- triclinic NaLi2BP2O8 [P-1, #2]: HSE calculated band gap 8.02 eV
- hexagonal LaRh3B2(11-22) slab [P6/mmm, #191]: r²SCAN workfunction 3.37 eV
- orthorhombic CuTaS3 [Pnma, #62]: HSE06+D3 calculated lowest direct bandgap 1.16 eV, density 6.05 g/cm^3, E_hull (compound itself excluded from the hull) 18 meV/atom [observed: band gap = 1.24 eV (photoluminescence)]
- monoclinic Ca2NdNbO6 [P21, #4]: r²SCAN (remark: 4f moments left out) magnetic moment 0.00 μB per atom
- InP: r2SCAN+rVV10 density 4.75 g/cm^3, cohesion energy 3.45 eV atom⁻¹ [observed: density = 4.78 g/cm³ (single crystal, 298 K), cohesive energy = 630 kJ/mol, or 3.26 eV per atom (heats of formation)]
- tetragonal Fr2K4Co2O5 [P42/mnm, #136]: r2SCAN+rVV10 K0 42 GPa
- davidlloydite (Zn3(AsO4)2·4H2O): derived from the RPA on the volume (on r2SCAN's orbitals) density calculated in the random-phase approximation 3.722 g/cm^3
- hexagonal Ba3SnN [P63/mmc, #194]: HSE calculated band gap 0.00 eV
- ErPbH [P4/nmm], (210) surface: r2SCAN+rVV10 workfunction 3.66 eV
- Li2FeSiO4 [Pmn21]: r2SCAN+U maximum local magnetic moment 3.34 μB, Js 0.00 T, energy change from FM to the most stable non-FM ordering -4 meV per magnetic atom
- cassiterite (SnO2): r²SCAN mean Li half-cell voltage on discharge to 1.5 V 1.98 V, Li storage capacity down to 1.5 V 237 mAh/g, ΔV/V0 after Li uptake to a lower cutoff of 1.5 V 40 %, proportion of total capacity available from complete Sn reduction 100 %
- orthorhombic Sb2S3: diffusion Monte Carlo on cohesion (with LDA's fixed nodes, against r2SCAN+rVV10) diffusion Monte Carlo correction to the cohesive energy -0.17 eV atom⁻¹
- rock-salt ScSe [Fm-3m]: r2SCAN+rVV10 cell volume per atom 20.1 Å^3/atom [observed: volume = 20.09 Å³/atom (diffraction)]
- rhombohedral LiGeCl3 [R3c, #161]: HSE06, with r2SCAN's spin-orbit correction calculated band gap Eg in the photovoltaic cell 4.82 eV
- RbAgTe [P63/mmc]: r2SCAN+rVV10 K0 28 GPa
- monoclinic BaSnS2 [P21/c, #14]: HSE calculated band gap 2.38 eV [observed: band gap = 2.4 eV (monoclinic)]
- inverse spinel NiFe2O4(110) slab [Imma, #74]: r2SCAN+U (remark: may be polar) surface energy σ 1.60 J m-2
- orthorhombic BiInS2 [Cmcm, #63]: r²SCAN magnetic moment 0.00 μB per atom
- triclinic Li11Mn12(BO3)12 [P1, #1]: r2SCAN+U heat of formation -2.42 eV atom⁻¹
- monoclinic Ca4MnO5 [C2/m, #12]: r2SCAN+U cell volume per atom 13.2 Å^3/atom
- trigonal Li2CeN2 [P-3m1, #164]: HSE calculated band gap 2.71 eV
- Pt2HfSi [Pnma]: derived from the RPA on the volume (on r2SCAN's orbitals) density calculated in the random-phase approximation 15.55 g/cm^3
- tetragonal BaSn3 [I4/mmm, #139]: the RPA on formation and cohesion (on r2SCAN's orbitals) RPA atomization energy per atom 3.44 eV atom⁻¹
- rhombohedral AlS [R3m, #160]: r2SCAN+rVV10 heat of formation -1.01 eV atom⁻¹